Simulation summary

Sn$_{2}$Ge$_{2}$SeTe$_{3}$, sheet, biaxially strained in plane by -0.8%
functional: r²SCAN+rVV10
calculated bandgap: 0.28 eV

alpha-quartz silicon(IV) oxide (P3$_{2}$21), +3% [0001] uniaxial strain
functional: GW (G0W0@PBEsol)
calculated E$_{g}$^dir: 8.911 eV
experiment: unstrained SiO2 (P42/mnm): optical gap 8.75 eV (single crystal, 290 K, optical absorption threshold)

Al$_{4}$CuAu (I422)
functional: DFT (PBEsol)
V/N: 16.0 Å^3/atom

PbSi$_{5}$N$_{8}$ (Pm)
functional: GFN1-xTB (tight binding)
B$_{0}$: 145 GPa

GaInSeTe (P3m1)
functional: PBE+D3(BJ)
calculated E$_{g}$^dir: 0.197 eV

Hg2ZnS2Se (P3m1), -3% uniaxial strain along [1-100]
functional: PET-OMat-S (machine-learned potential)
E$_{strain}$: 3.474 meV per atom
stress along the uniaxial loading direction (positive for tension): -1.380 GPa

MoIn (Pm-3m)
functional: revPBE
N(E$_{F}$): 1.055 states/eV per atom
⟨v$_{F}$⟩: 4.528 10⁵ m/s

AlGa$_{3}$P$_{3}$Sb (Pmm2)
functional: DFT-LDA
direction-averaged hole mass m$_{h}$ (harmonic mean): 0.200 mₑ
G$_{H}$: 45.73 GPa
VRH-averaged elastic modulus E: 115.0 GPa

1T-SnSSe
functional: PBE+D3(BJ)
G$_{H}$: 21.17 GPa
VRH-averaged elastic modulus E: 52.79 GPa
C$_{11}$: 113.1 GPa
C$_{12}$: 30.57 GPa
C$_{13}$: 15.37 GPa

VNbO4 (Imm2)
functional: DFT (PBE)
V/N: 18.1 Å^3/atom

molybdenum monophosphide (P6$_{3}$/mmc)
functional: RPBE
remark: doubtful
N(E$_{F}$): 0.459 states/eV per atom

tungsten tetraboride (Immm), under biaxial strain of +1.5% in the (001) plane
functional: DFT (PBEsol)
lowest optical-branch frequency at the BZ center (negative for an imaginary mode): 290.9 cm^-1

ordered Hf$_{0.25}$Ti$_{0.75}$Si (Pmn2$_{1}$), under biaxial strain of -1.5% in the (001) plane, other dimensions fixed
functional: DFT (PBEsol)
remark: doubtful: the average over energy may be far from the value at the Fermi level itself, and can even change the other way
density of states N(E) averaged over approximately E$_{F}$ ± 0.4 eV: 0.342 states/eV per atom

InGaAlN3 (Cmc21)
functional: r²SCAN+rVV10
electron effective mass m*: 0.19 mₑ

ScSbSeTe$_{2}$, sheet
functional: revPBE
remark: doubtful
electron affinity χ: 3.35 eV

B2 MgAg (Pm-3m)
functional: DFT (PBEsol)
C$_{44}$: 56.23 GPa
Poisson's ratio ν$_{H}$ in the Hill approximation: 0.310
aggregate compressional wave velocity V$_{P}$: 4.319 km/s
transverse elastic wave velocity in the polycrystal: 2.266 km/s
elastic Debye temperature θ$_{D}$: 289.7 K
experiment: C44 47.55 GPa (beta', single crystal, 300 K)

silver(I) sulfide (P2$_{1}$2$_{1}$2$_{1}$)
functional: r2SCAN meta-GGA
ρ: 7.506 g cm⁻³
average nearest-neighbor distance ⟨d$_{NN}$⟩: 2.572 Å
lattice constant a: 4.331 Å
length of lattice vector b: 6.916 Å
lattice constant c: 7.320 Å
d$_{min}$(Ag–any atom): 2.552 Å
experiment: Ag2S (acanthite, P21/c): density 7.2 g/cm³ (printed as specific gravity)

NiPd (P-6m2), under biaxial strain of -0.75% in the (10-10) plane
functional: SCAN
magnetic moment per atom: 0.61 μB/atom

Al$_{2}$Ga$_{4}$SbPAs$_{4}$ (C2), under biaxial strain of +1% in the (001) plane
functional: GFN1-xTB (tight binding)
E$_{strain}$: 1.194 meV per atom
average in-plane normal stress (+ tensile, − compressive): 0.794 GPa

TiNbO4 (Cmmm), -2% biaxial strain in the (100) plane
functional: PET-OMAD-S (machine-learned potential)
V/N: 10.6 Å^3/atom

YGe$_{2}$ (P6/mmm)
functional: DFT (PBEsol)
ρ: 6.196 g cm⁻³
average nearest-neighbor distance ⟨d$_{NN}$⟩: 2.725 Å
lattice constant a: 4.345 Å
lattice constant c: 3.839 Å
mean distance d$_{avg}$ of the 3 nearest atoms from the Ge site: 2.508 Å
experiment: a = 3.935, c = 4.139 Å (AlB2 type)

InSc$_{2}$Y$_{3}$N$_{6}$ (Cm), under biaxial strain of -2.25% in the (010) plane
functional: DFT-LDA
electron effective mass m*: 0.34 mₑ

Ti$_{2}$ZrPb$_{3}$O$_{9}$ (Pmm2), under biaxial strain of +2% in the (001) plane
functional: PBEsol0
calculated E$_{g}$^dir: 4.304 eV

magnesium germanium nitride (P3m1)
functional: WC
remark: doubtful: the gap is so narrow that the bands may be inverted
electron effective mass m*: 0.12 mₑ